First-principles data

AgIrW2 (Pmm2, no. 25) / r2SCAN / Poisson's ratio (Hill average): 0.312 / longitudinal speed of sound in a polycrystal: 4.989 km/s / transverse speed of sound in a polycrystal: 2.608 km/s / elastic Debye temperature: 349.4 K
antifluorite K2Te, at 1.5 GPa / PBEsol / Poisson's ratio (Hill average): 0.358 / longitudinal speed of sound in a polycrystal: 3.281 km/s / transverse speed of sound in a polycrystal: 1.545 km/s / elastic Debye temperature: 150.9 K
alpha-Ca / PBEsol / Poisson's ratio (Hill average): 0.308 / longitudinal speed of sound in a polycrystal: 4.170 km/s / transverse speed of sound in a polycrystal: 2.196 km/s / elastic Debye temperature: 212.8 K [experimental value: Poisson's ratio 0.31 (fcc, polycrystal), longitudinal speed of sound 4180 m/s (fcc (A1), 348 K), transverse speed of sound 2.49 km/s, Debye temperature 230 K (fcc, low-temperature value)]
rock-salt CsF (Fm-3m, no. 225) / PBEsol / Poisson's ratio (Hill average): 0.318 / longitudinal speed of sound in a polycrystal: 2.883 km/s / transverse speed of sound in a polycrystal: 1.488 km/s / elastic Debye temperature: 166.9 K [experimental value: Poisson's ratio 0.318 (Voigt-Reuss-Hill average of Haussühl's measured elastic constants), Debye temperature 245 K (from measurements near half the Debye temperature)]
MgAgSb (F-43m) / PBEsol / Poisson's ratio (Hill average): 0.368 / longitudinal speed of sound in a polycrystal: 3.876 km/s / transverse speed of sound in a polycrystal: 1.774 km/s / elastic Debye temperature: 210.6 K [experimental value: MgAgSb (I-4c2): transverse speed of sound 1.715 km/s; MgAgSb (phase not stated): longitudinal speed of sound 3708 m/s, or 3.708 km/s (polycrystal)]
3C-SiC, +4.5% biaxial strain in the (110) plane / PBEsol / Poisson's ratio (Hill average): 0.109 / longitudinal speed of sound in a polycrystal: 11.35 km/s / transverse speed of sound in a polycrystal: 7.523 km/s / elastic Debye temperature: 1096 K [experimental value: SiC (3C, F-43m): Poisson's ratio 0.17 (298 K, isotropic aggregate average from single-crystal elastic constants); unstrained SiC (3C, F-43m): Debye temperature 1200 K; unstrained SiC (cubic, F-43m): longitudinal speed of sound 11.2 km/s; unstrained SiC (phase not stated): transverse speed of sound 7.43 km/s (ultrasonic)]
half-Heusler SnNiTi / PBEsol / Poisson's ratio (Hill average): 0.272 / longitudinal speed of sound in a polycrystal: 5.651 km/s / transverse speed of sound in a polycrystal: 3.162 km/s / elastic Debye temperature: 408.8 K [experimental value: Poisson's ratio 0.271 (half-Heusler, polycrystal, RUS), Debye temperature 417 K (calorimetric, low-temperature specific heat)]
hexagonal Li3P (P63/mmc), +1.5% biaxial strain in the (11-20) plane / PBEsol / Poisson's ratio (Hill average): 0.156 / longitudinal speed of sound in a polycrystal: 7.459 km/s / transverse speed of sound in a polycrystal: 4.762 km/s / elastic Debye temperature: 635.7 K
antifluorite SnMg2 (Fm-3m, no. 225) / PBEsol / Poisson's ratio (Hill average): 0.231 / longitudinal speed of sound in a polycrystal: 4.766 km/s / transverse speed of sound in a polycrystal: 2.818 km/s / elastic Debye temperature: 315.6 K [experimental value: Debye temperature 240 K (300 K)]
CdTe, at 1.5 GPa / PBEsol / Poisson's ratio (Hill average): 0.373 / longitudinal speed of sound in a polycrystal: 3.318 km/s / transverse speed of sound in a polycrystal: 1.493 km/s / elastic Debye temperature: 156.2 K [experimental value: CdTe (F-43m) at ambient pressure: Poisson's ratio 0.4; CdTe (cubic, F-43m) at ambient pressure: Debye temperature 160 K; CdTe (zincblende, F-43m) at ambient pressure: longitudinal speed of sound 3.4 km/s (300 K), transverse speed of sound 1.7 km/s (300 K)]
B1 ZnO, at 12 GPa / PBEsol / Poisson's ratio (Hill average): 0.345 / longitudinal speed of sound in a polycrystal: 6.973 km/s / transverse speed of sound in a polycrystal: 3.392 km/s / elastic Debye temperature: 541.0 K [experimental value: ZnO (P63mc) at ambient pressure: longitudinal speed of sound 6.37 km/s (303 K); ZnO (hexagonal, P63mc) at ambient pressure: Poisson's ratio 0.358 (293 K, polycrystal average from single-crystal data); ZnO (wurtzite, P63mc) at ambient pressure: Debye temperature 416 K (extrapolated to 0 K); ZnO (zincite, P63mc) at ambient pressure: transverse speed of sound 2.95 km/s]
AlRh (R-3m, no. 166) / PET-OMAD-S (machine-learned potential) / Poisson's ratio (Hill average): 0.278 / longitudinal speed of sound in a polycrystal: 6.257 km/s / transverse speed of sound in a polycrystal: 3.469 km/s / elastic Debye temperature: 488.1 K
W3Ta (Cmmm, no. 65) / r2SCAN / Poisson's ratio (Hill average): 0.306 / longitudinal speed of sound in a polycrystal: 4.963 km/s / transverse speed of sound in a polycrystal: 2.623 km/s / elastic Debye temperature: 344.0 K
zinc-blende ZnSe (F-43m) / PBE / Poisson's ratio (Hill average): 0.294 / longitudinal speed of sound in a polycrystal: 4.274 km/s / transverse speed of sound in a polycrystal: 2.308 km/s / elastic Debye temperature: 267.3 K [experimental value: Poisson's ratio 0.28 (zinc blende), longitudinal speed of sound 4.27 km/s (298 K), transverse speed of sound 2.46 km/s, Debye temperature 271 K (calorimetric, low-temperature heat capacity)]
T2-Al2MgC2, -0.8% biaxial strain in the (11-20) plane / PBEsol / Poisson's ratio (Hill average): 0.221 / longitudinal speed of sound in a polycrystal: 9.591 km/s / transverse speed of sound in a polycrystal: 5.738 km/s / elastic Debye temperature: 843.9 K
zinc-blende BAs, -1.6% biaxial strain in the (111) plane / PBEsol / Poisson's ratio (Hill average): 0.167 / longitudinal speed of sound in a polycrystal: 7.889 km/s / transverse speed of sound in a polycrystal: 4.987 km/s / elastic Debye temperature: 691.7 K [experimental value: unstrained BAs (cubic, F-43m): Poisson's ratio 0.22; unstrained BAs (zincblende, F-43m): Debye temperature 800 K]
cubic Li2S, at 10 GPa / PBEsol / Poisson's ratio (Hill average): 0.273 / longitudinal speed of sound in a polycrystal: 8.167 km/s / transverse speed of sound in a polycrystal: 4.562 km/s / elastic Debye temperature: 648.0 K
hcp Mg (P6_3/mmc, no. 194) / PBEsol (remark: doubtful) / Poisson's ratio (Hill average): 0.265 / longitudinal speed of sound in a polycrystal: 6.068 km/s / transverse speed of sound in a polycrystal: 3.431 km/s / elastic Debye temperature: 402.4 K [experimental value: Poisson's ratio 0.291, longitudinal speed of sound 5.7 km/s (298 K), transverse speed of sound 3 km/s, Debye temperature 400 K (calorimetric, low-temperature limit)]
KI (Fm-3m, no. 225) / PBEsol / Poisson's ratio (Hill average): 0.285 / longitudinal speed of sound in a polycrystal: 2.524 km/s / transverse speed of sound in a polycrystal: 1.384 km/s / elastic Debye temperature: 131.0 K [experimental value: Poisson's ratio 0.29 (isotropic average of measured elastic constants), longitudinal speed of sound 2.536 km/s (rock salt, single crystal, 295 K, Hill average of single-crystal constants, ultrasonic pulse), transverse speed of sound 1.375 km/s (rock salt, single crystal, 300 K, Hill average of single-crystal constants, ultrasonic pulse), Debye temperature 131 K (NaCl structure, 298 K, from elastic constants)]
pyrite FeS2 (Pa-3) / PBEsol / Poisson's ratio (Hill average): 0.175 / longitudinal speed of sound in a polycrystal: 8.551 km/s / transverse speed of sound in a polycrystal: 5.369 km/s / elastic Debye temperature: 756.2 K [experimental value: Poisson's ratio 0.15 (pyrite, isotropic polycrystalline average), longitudinal speed of sound 8.1 km/s (pyrite), transverse speed of sound 5.05 km/s (pyrite, mean value for mineral), Debye temperature 630 K (representative value)]
rock-salt AgBr (Fm-3m, no. 225), at 4 GPa / PBEsol / Poisson's ratio (Hill average): 0.424 / longitudinal speed of sound in a polycrystal: 3.493 km/s / transverse speed of sound in a polycrystal: 1.269 km/s / elastic Debye temperature: 154.6 K [experimental value: AgBr (Fm-3m) at ambient pressure: longitudinal speed of sound 2.9 km/s, Debye temperature 140 K (calorimetric); AgBr (rock salt, Fm-3m) at ambient pressure: Poisson's ratio 0.398 (298 K, Hill average of single-crystal constants, ultrasonic pulse)]
AlBN2 (P3m1, no. 156), -0.75% uniaxial strain along [1-100] / PBEsol / Poisson's ratio (Hill average): 0.261 / longitudinal speed of sound in a polycrystal: 11.60 km/s / transverse speed of sound in a polycrystal: 6.592 km/s / elastic Debye temperature: 1083 K
InLu3C (Pm-3m, no. 221) / PBEsol / Poisson's ratio (Hill average): 0.172 / longitudinal speed of sound in a polycrystal: 4.401 km/s / transverse speed of sound in a polycrystal: 2.769 km/s / elastic Debye temperature: 328.8 K
cubic CdF2, on the lattice of HgF2 / r2SCAN+rVV10 / Poisson's ratio (Hill average): 0.346 / longitudinal speed of sound in a polycrystal: 4.322 km/s / transverse speed of sound in a polycrystal: 2.099 km/s / elastic Debye temperature: 290.2 K [experimental value: unstrained CdF2 (Fm-3m): Debye temperature 328 K; unstrained CdF2 (fluorite, Fm-3m): Poisson's ratio 0.358 (295 K, Hill average of single-crystal constants, ultrasonic pulse), longitudinal speed of sound 4.829 km/s (295 K, Hill average of single-crystal constants, ultrasonic pulse), transverse speed of sound 2.26 km/s (295 K, Hill average of single-crystal constants, ultrasonic pulse)]